Lu7BiMo4O24 [No. 1] by r²SCAN+U → bulk modulus 125 GPa
Sr3Pb2Ti6SnO18 [Amm2] by r2SCAN meta-GGA → bulk modulus 67 GPa
InNb3Te2I6 [P3m1] by r²SCAN+rVV10 → bulk modulus 19 GPa
LaNdZr2O7 [No. 74] by r2SCAN meta-GGA → bulk modulus 173 GPa
Li2HfV6N9 [No. 182] by r2SCAN meta-GGA → bulk modulus 259 GPa
A15 Nb3Ga [Pm-3n] by r2SCAN meta-GGA → bulk modulus 172 GPa [experiment: bulk modulus 198 GPa (powder)]
1T-IrTe2 by r²SCAN+D4 → bulk modulus 62 GPa [experiment: bulk modulus 126 GPa]
KGa2F6 [Fm-3m] by r2SCAN meta-GGA → bulk modulus 93 GPa
Be4SeO7 [No. 216] by r2SCAN meta-GGA → bulk modulus 201 GPa
Co3Ge4Si3 [No. 229] by r2SCAN meta-GGA → bulk modulus 155 GPa
Pt7S8 [No. 47] by r²SCAN+rVV10 → bulk modulus 119 GPa
Na3Te2Br [No. 167] by r²SCAN+rVV10 → bulk modulus 22 GPa
K2SiS4 [No. 2] by r2SCAN meta-GGA → bulk modulus 19 GPa
AlSi2C2N [P3m1] by r²SCAN+rVV10 → bulk modulus 222 GPa
YOsGe [No. 62] by r2SCAN meta-GGA → bulk modulus 147 GPa
Ag5CdSi [No. 123] by r2SCAN meta-GGA → bulk modulus 93 GPa